Computed values

## Fe9Si (space group P4/mmm, tetragonal)
r2SCAN meta-GGA results
remark: the magnetic order is undecided
largest atomic moment: 2.82 μB
magnetisation: 2.29 T
size of the spin polarisation at Fermi level: 42 %
lead of parallel spins over the best other order: 0.0 meV per magnetic atom

## Mn2IrPd2Be (space group P4/mmm, tetragonal)
r2SCAN meta-GGA results
largest atomic moment: 3.91 μB
magnetisation: 0.04 T
size of the spin polarisation at Fermi level: 6 %
lead of parallel spins over the best other order: -220 meV per magnetic atom

## Co5AlSi2 (space group P4/mmm, tetragonal)
DFT (PBEsol) results
remark: the magnetic order is undecided
largest atomic moment: 1.81 μB
magnetisation: 0.42 T
size of the spin polarisation at Fermi level: 25 %
lead of parallel spins over the best other order: 1 meV per magnetic atom

## Co2Zn3Sb4 (space group C2/m)
r2SCAN+rVV10 results
remark: the magnetic order is undecided
largest atomic moment: 0.25 μB
magnetisation: 0.00 T
size of the spin polarisation at Fermi level: 0.00 %
lead of parallel spins over the best other order: -2 meV per magnetic atom

## CoInIrS4 (space group Imma, orthorhombic)
r2SCAN+rVV10 results
remark: the magnetic order is undecided
largest atomic moment: 1.00 μB
magnetisation: 0.00 T
size of the spin polarisation at Fermi level: 0.00 %
lead of parallel spins over the best other order: -2 meV per magnetic atom

## copper metavanadate (CuV2O6) (space group C2, monoclinic)
r2SCAN+U results
remark: the magnetic order is undecided
largest atomic moment: 0.71 μB
magnetisation: 0.08 T
lead of parallel spins over the best other order: 0.0 meV per magnetic atom
measured: CuV2O6 (triclinic, P-1): ordered moment 0.7 μB (for Cu, 0 K, powder neutron diffraction with NMR extrapolation)

## LiMn3N (space group Pm-3m, cubic)
r2SCAN meta-GGA results
largest atomic moment: 3.24 μB
magnetisation: 0.00 T
size of the spin polarisation at Fermi level: 0.00 %
lead of parallel spins over the best other order: -38 meV per magnetic atom

## SrCr3Ga5 (space group P4/nmm, tetragonal)
r2SCAN meta-GGA results
remark: the magnetic order is undecided
largest atomic moment: 3.27 μB
magnetisation: 0.35 T
size of the spin polarisation at Fermi level: 18 %

## BaFe(AsO4)2 (space group C2/m, monoclinic)
r2SCAN+U results
largest atomic moment: 3.39 μB
magnetisation: 0.00 T
lead of parallel spins over the best other order: -11 meV per magnetic atom

## Cu3NiO6 (space group R-3, rhombohedral)
r2SCAN+U results
largest atomic moment: 1.04 μB
magnetisation: 0.12 T
size of the spin polarisation at Fermi level: 100 %

## Ca2Y3Co5C5 (space group P-4)
r2SCAN meta-GGA results
largest atomic moment: 1.46 μB
magnetisation: 0.00 T
size of the spin polarisation at Fermi level: 0.00 %
lead of parallel spins over the best other order: -56.1 meV per magnetic atom

## Sr8ScAl3Ru4O24 (space group Pm-3m, cubic)
r2SCAN meta-GGA results
largest atomic moment: 1.50 μB
magnetisation: 0.00 T
lead of parallel spins over the best other order: -82 meV per magnetic atom